DFT results

We ran r2SCAN+rVV10 on AcCaCl6K (P-31c) and found that its cell volume per atom is 33 Å³ per atom.

We ran DFT (r2SCAN) on Al2Sr8Zn (C2/m) and found that its cell volume per atom is 40 Å³ per atom.

We ran DFT (r2SCAN) on Ti2Ni9Si (P4/mmm) and found that its cell volume per atom is 11 Å³ per atom.

When Cl2IYb (C2/m) is calculated with r2SCAN+rVV10, the cell volume per atom is 33 Å³ per atom.

When C3Ga3Ti4V2 (C2/c) is calculated with DFT (r2SCAN), the cell volume per atom is 13 Å³ per atom.

We ran r2SCAN+rVV10 on Br3I3Na8O (R-3m) and found that its cell volume per atom is 29 Å³ per atom.

We ran DFT (r2SCAN) on Ru3Ti2Zr (P4/mmm) and found that its cell volume per atom is 15 Å³ per atom.

When O17Si5SrYb4 (P21/m) is calculated with DFT (r2SCAN), the cell volume per atom is 13 Å³ per atom.

We ran DFT (r2SCAN) on CaMg3Ta2N6 (C2/m) and found that its cell volume per atom is 11 Å³ per atom.

We ran DFT (r2SCAN) on CdO3Pb (Pnma) and found that its cell volume per atom is 13 Å³ per atom.

When YMgCrS4 (Imma) is calculated with DFT (r2SCAN), the cell volume per atom is 22 Å³ per atom.

When FePd3Pt12 (P4/mmm) is calculated with DFT (r2SCAN), the cell volume per atom is 15 Å³ per atom.

We ran r2SCAN+U on Ba4TiRe2O12 (R-3m) and found that its cell volume per atom is 14 Å³ per atom.

When O8RbSbV2 (Pnma) is calculated with DFT (r2SCAN), the cell volume per atom is 15 Å³ per atom.

When AgAu7In2Sb2 (C2/m) is calculated with DFT (r2SCAN), the cell volume per atom is 22 Å³ per atom.

We ran DFT (r2SCAN) on CoGa12Zr4 (Im-3m) and found that its cell volume per atom is 16 Å³ per atom.

When C4H4N6 (Fdd2) is calculated with r2SCAN+rVV10, the cell volume per atom is 10 Å³ per atom. In the lab, C4H4N6 (Fdd2) shows a volume of 10.66 Å³/atom (173 K, diffraction).

When GaSb2Sm (C2221) is calculated with r2SCAN+rVV10, the cell volume per atom is 26 Å³ per atom. As measured, GaSb2Sm (C2221) has a volume of 25.77 Å³/atom (295 K, diffraction).

When CuF4Ni (P21/c) is calculated with r2SCAN+U, the cell volume per atom is 11 Å³ per atom.

When MgPd5Pt6 (Immm) is calculated with DFT (r2SCAN), the cell volume per atom is 15 Å³ per atom.

When FeGa4La (Pmma) is calculated with DFT (r2SCAN), the cell volume per atom is 18 Å³ per atom.

We ran r2SCAN+U on Li4CrSnO6 (C2) and found that its cell volume per atom is 9 Å³ per atom.

When H2O5V2 (C2/m) is calculated with r2SCAN+U+rVV10, the cell volume per atom is 9 Å³ per atom.

When Br8CeNa2Np (P-1) is calculated with r2SCAN+U, the cell volume per atom is 35 Å³ per atom.